DFT results

With PW91, we obtain for AuIn3 [No. 12] (-2.25% biaxial (001) strain at constant perpendicular cell length) a calculated band gap of 0.00 eV. Experiment gives SrPbO3 (Pnma) a band gap of 1.76 eV (optical). With DFT-PBEsol, we obtain for strontium plumbate [No. 221] a calculated band gap of 0.00 eV. In experiments on ZrO2 (P42/nmc), the band gap is 5.8 eV (tetragonal). Calculations on tetragonal zirconia with mBJ yield a calculated band gap of 5.03 eV. Calculations on Mg2GeSiN4 [No. 4] (-0.5% biaxial strain parallel to (010)) with PBE0@PBE yield a calculated band gap of 5.63 eV. Experiment gives WO3 (phase not stated) a band gap of 2.7 eV (indirect, approximate). Calculations on tungsten trioxide [No. 113] with DFT-HSE06 yield a calculated band gap of 2.32 eV. Experiment gives unstrained RuSb2 (marcasite, Pnnm) a band gap of 0.29 eV (single crystal, electrical resistivity). With B3LYP, we obtain for marcasite-type RuSb2 [Pnnm] (+1% biaxial strain in the (001) plane) a calculated band gap of 1.09 eV. Calculations on Sr2AlBiO6 [No. 225] with DFT-r2SCAN yield a calculated band gap of 0.81 eV. With DFT-r2SCAN, we obtain for a two-dimensional crystal of YZrCl2 (+2.4% equibiaxial in-plane strain) a calculated band gap of 0.00 eV. Calculations on CaC2-II [C2/c] with HSE06@PBE yield a calculated band gap of 3.29 eV. With HSE06@PBE, we obtain for ZrSi2O6 [No. 21] (uniaxially strained by -1% along [010]) a calculated band gap of 6.78 eV. Calculations on Sr3Tc2O8 [No. 166] with HSE03 yield a calculated band gap of 0.00 eV. Calculations on BaZrTe6 [No. 38] (+1.5% biaxial strain parallel to (001)) with PBEsol+D3(BJ) yield a calculated band gap of 0.00 eV. Calculations on lautite (CuAsS) (-0.5% biaxial strain parallel to (010)) with DFT-r2SCAN yield a calculated band gap of 0.00 eV. Calculations on SnCdO2 [No. 39] (in the SnGeO2 lattice) with rev-vdW-DF2 yield a calculated band gap of 0.80 eV. With DFT-PBEsol, we obtain for MnCoPtNi [Pmmm] (-0.75% biaxial strain in the (100) plane) a calculated band gap of 0.00 eV. Calculations on ordered Ge0.5Si0.5O2 [No. 8] (75% unlike-species pairs, Cm ordering) with DFT-HSE06 yield a calculated band gap of 6.01 eV. Calculations on NbWHf2O8 [Pm] (on the lattice of NbWTi2O8) with AM05 yield a calculated band gap of 0.00 eV. Experiment gives unstrained MoC (NaCl type, Fm-3m) a band gap of 0 eV (a metal, no gap). With revTPSS, we obtain for molybdenum monocarbide [No. 194] (in the MoN lattice) a calculated band gap of 0.00 eV. With HSE06@PBE, we obtain for K2Ge2Br3I3 [No. 8] a calculated band gap of 0.92 eV. In the lab, GeTe (amorphous) shows an optical gap of 0.7 eV (298 K, Tauc gap). With HSE06@PBE, we obtain for cubic GeTe [Fm-3m] (remark: doubtful: the step to a band edge, which was taken from another method's bands, may not hold here) a calculated band gap of 0.35 eV. With DFT (LDA), we obtain for KRbSn2O3 [No. 166] (-0.8% biaxial strain parallel to (0001)) a calculated band gap of 0.78 eV. Calculations on Y4P2S3 [No. 187] with HSEsol (remark: doubtful: the step to a band edge, which was taken from another method's bands, may not hold here) yield a calculated band gap of 0.00 eV. Calculations on ordered Sn0.1Si0.9 [No. 160] with GFN1-xTB (tight binding) (remark: doubtful: the gap is so narrow that the bands may be crossed or inverted) yield a calculated band gap of 0.12 eV. With SCAN, we obtain for Sr2RuSnO6 [No. 123] (pressurized to 4 GPa) (remark: not the ground state) a calculated band gap of 0.00 eV.